With HSE06 hybrid DFT, we obtain for Hg4MnGa2Te8 [I-4m2, No. 119] a computed least direct gap of 1.14 eV. With r2SCAN+rVV10, we obtain for CsNaTe [P4/nmm, No. 129] a formation energy of -1.2 eV/atom. With r2SCAN meta-GGA, we obtain for Ir3Al [Imm2] a bulk modulus of 310 GPa. With r2SCAN meta-GGA, we obtain for a dilute Rh solute in Nb5N6 [P63/mcm] a heat of solution of Rh of 1.66 eV, a heat of solution of Rh at saturation of 1.79 eV and a change of volume by one atom of Rh of 1.1 Å³. Calculations on the (0 1 0) facet of GaSbO4 (gallium antimonate) [Cmmm, No. 65] with r2SCAN meta-GGA yield a surface energy of 0.6 J/m2. Calculations on the (001) surface of AgGaTe2 [P-4m2] with r2SCAN+rVV10 yield a surface energy of 0.4 J/m2. Calculations on magnesium orthophosphate-III with r2SCAN meta-GGA yield a bulk modulus of 106 GPa. In experiments on Mg3(PO4)2 (chopinite (Mg-sarcopside), Mg3(PO4)2-II, P21/c), the bulk modulus is 81.6 GPa (powder, 300 K, synchrotron energy-dispersive XRD). With r2SCAN+rVV10, we obtain for YInSe3 [Cmc21, No. 36] a net magnetic moment of 0.0 μB/atom. With r2SCAN meta-GGA, we obtain for the (1 1 0) facet of AuCu3-type PrSn3 an adsorption energy of whole H2O in r2SCAN of -0.74 eV. Calculations on ZnSnBiSb [R3m, No. 160] with r2SCAN+rVV10 yield a net magnetic moment of 0.0 μB/atom. With r2SCAN+U, we obtain for InMoO4 [Cmmm, No. 65] a shear modulus of 88 GPa and a Young's modulus of 232 GPa. With r2SCAN meta-GGA, we obtain for Y5Mo2O12 [C2/m, No. 12] a shear modulus of 78 GPa and a Young's modulus of 203 GPa. Calculations on the (210) surface of Pt2Ge3 [Pnma] with r2SCAN meta-GGA yield a surface energy of 1.1 J/m2. With DFT (PBEsol), we obtain for the (11-22) facet of Zr5Al3N [P63/mcm, No. 193] a surface energy of 1.9 J/m2. Calculations on ScIr2O6 [P21/m, No. 11] with r2SCAN meta-GGA yield a bulk modulus of 202 GPa. Calculations on Tl3InS2 [P3m1, No. 156] with r2SCAN+rVV10 yield a formation energy of -0.4 eV/atom.